DFT results

Calculations on V₂IrRh₅ [Amm2] with r2SCAN+rVV10 (remark: doubtful: it includes the strain energy of another functional's geometry) yield a formation energy of -0.45 eV/atom.
Calculations on PdAuAg4 [C2/m] with PET-OMat-S (machine-learned potential) yield a formation energy of -0.08 eV/atom.
With mBEEF, we obtain for Ag₃Cu₄ [I4mm] (remark: doubtful: it includes the strain energy of another functional's geometry) a formation energy of 0.08 eV/atom.
Calculations on MnZnCr₃AlSe₈ [R3m] with HSE yield a formation energy of -0.94 eV/atom.
Calculations on CoNi [R3̄m] with MACE-MPA-0 (machine-learned potential) yield a formation energy of 0.00 eV/atom.
Calculations on Y₄Mg₆SiGe₃ [P1] with SevenNet-l3i5 (machine-learned potential) yield a formation energy of -0.49 eV/atom.
With LDA, we obtain for Sc₄CNO₂ [I4/mmm] (remark: doubtful: it includes the strain energy of another functional's geometry) a formation energy of -2.56 eV/atom.
With MS1, we obtain for MnNi2S6 [C2/m] (remark: doubtful: it includes the strain energy of another functional's geometry) a formation energy of -0.40 eV/atom.
Calculations on Mg₁₁YCu [C2/m] with GGA-PBEsol yield a formation energy of -0.02 eV/atom.
With PET-OMat-S (machine-learned potential), we obtain for IrGa₄Al [I4/mcm] a formation energy of -0.34 eV/atom.
With r2SCAN+D3(BJ), we obtain for Ga2S2Te [R-3m] a formation energy of -0.51 eV/atom.
Calculations on Ti₄Ru₃ [R3̄] with GAM (remark: doubtful: it includes the strain energy of another functional's geometry) yield a formation energy of -0.56 eV/atom.
With HSE, we obtain for V₁₁Mo [Immm] (remark: doubtful: it includes the strain energy of another functional's geometry) a formation energy of -0.03 eV/atom.
With rMS-RPBEl, we obtain for ScBi₂SeS₃Cl [Cm] (remark: doubtful: it includes the strain energy of another functional's geometry) a formation energy of -0.81 eV/atom.
Calculations on In₂Cu₂Sn [C2/c] with GGA-PBEsol yield a formation energy of 0.03 eV/atom.
Calculations on HfMoCN [P31m] with r2SCAN+rVV10 yield a formation energy of -0.66 eV/atom.
With MACE-MPA-0 (machine-learned potential), we obtain for K2TaNbO6 [I4mm] a formation energy of -2.71 eV/atom.
Calculations on an isolated sheet of Li₂HfBr₆ [P3̄1m] (1-layer slab) with r2SCAN+D3(BJ) yield a formation energy of -1.84 eV/atom.
Calculations on Ti6HfCN6 [R3m] with SCAN (remark: doubtful: it includes the strain energy of another functional's geometry) yield a formation energy of -1.84 eV/atom.
With r²SCAN, we obtain for NaLi₅O₆ [R32] a formation energy of -1.45 eV/atom.
Calculations on RhAsP [P2₁] with HSE (remark: doubtful: it includes the strain energy of another functional's geometry) yield a formation energy of -0.77 eV/atom.
With GGA-PBEsol, we obtain for LaYNi₂O₅ [Pm] a formation energy of -2.37 eV/atom.
With r2SCAN+rVV10, we obtain for KPbIrH₆ [P3m1] a formation energy of -0.20 eV/atom.
Calculations on ZrTi₃C₂S₂ [P3m1] with PET-OMat-S (machine-learned potential) yield a formation energy of -1.29 eV/atom.
With GGA-PBEsol, we obtain for LaCrO₃ [R3̄c] (remark: not the ground state) a formation energy of -2.87 eV/atom. Experiment gives LaCrO3 (Pnma) a formation enthalpy of -1536 kJ/mol (298.15 K, from solid-state cell emf measured at 875-1175 K).
Calculations on MgCd₂Zn₃Se₆ [Cm] with r²SCAN yield a formation energy of -0.91 eV/atom.
Calculations on CdHgZn₆Se₈ [P4̄2m] with HSE yield a formation energy of -0.78 eV/atom.
With HSE, we obtain for Y2S3 [Pnma] a formation energy of -2.34 eV/atom. As measured, Y2S3 (P21/m) has a formation enthalpy of -1180 kJ/mol (298 K).
Calculations on IrRhAl₄ [C2/m] with r²SCAN yield a formation energy of -0.83 eV/atom.
With HSE, we obtain for BaAg₂Sb₂ [P4/nmm] (remark: doubtful: it includes the strain energy of another functional's geometry) a formation energy of -0.59 eV/atom.
Calculations on Sr₃Ca₃As₄P₂ [P6̄2m] with GGA-PBEsol yield a formation energy of -1.08 eV/atom.
Calculations on MgPt₃ [Cmmm] with GGA-PBEsol yield a formation energy of -0.53 eV/atom. When MgPt3 (Pm-3m) is measured, the formation enthalpy is -178 kJ/mol (powder, 298 K, solution calorimetry in tin).